First-principles data

We ran PBEsol on a (010)-oriented slab of Ta2O5 (ditantalum pentoxide) (thickness t ≈ 13 Å) and found that its ionization potential is 5.64 eV.

We ran revTPSS on a (0001)-oriented slab of SiO2 (silicon(IV) oxide) (≈9 Å thick, O → Se substitution at the outermost O sites) and found that its ionization potential is 6.59 eV.

We ran PBE on a 2D form of BaFI and found that its ionization potential is 6.76 eV.

We ran r2SCAN+rVV10 on a 2D form of SnGeBr2I2 (space group P2/m) (2 layers thick) and found that its ionization potential is 5.99 eV.

We ran PBE on the SnSi3(11-20) surface (space group P3m1) (4.1 Å slab, dangling bonds saturated with H) and found that its ionization potential is 5.50 eV.

When the Al2NP(11-20) surface (space group P3m1) (7.0 Å thin film) is calculated with LDA, the ionization potential is 5.40 eV.

As measured, the (110) surface of ZnTe (F-43m) has an ionisation energy of 5.76 eV ((110) face). We ran PBE on the (110) surface plane of ZnTe (zinc telluride) (space group F-43m) (6.6 Å thin film) and found that its ionization potential is 5.25 eV.

We ran PBE0@PBE on a 2D form of HfZr3Se8 (space group P-3m1) (2 layers thick) and found that its ionization potential is 6.30 eV.

We ran PBEsol on the GaAlO3(0001) surface (space group R-3) (17.7 Å thin film) and found that its ionization potential is 6.65 eV.

Measurements on HgSe (F-43m) find an ionisation energy of 5.8 eV (photoelectric threshold). When the wurtzite mercury(II) selenide(11-20) surface (space group P63mc) (8.9 Å thin film) is calculated with SCAN, the ionization potential is 5.62 eV.

We ran PBEsol on the (11-20) surface of In3AsSb2 (space group P3m1) (6.8 Å film) and found that its ionization potential is 4.72 eV.

When the (100) surface of BiSbSe3 (space group Pnma) (5.8 Å film) is calculated with PBEsol+D3(BJ), the ionization potential is 5.29 eV.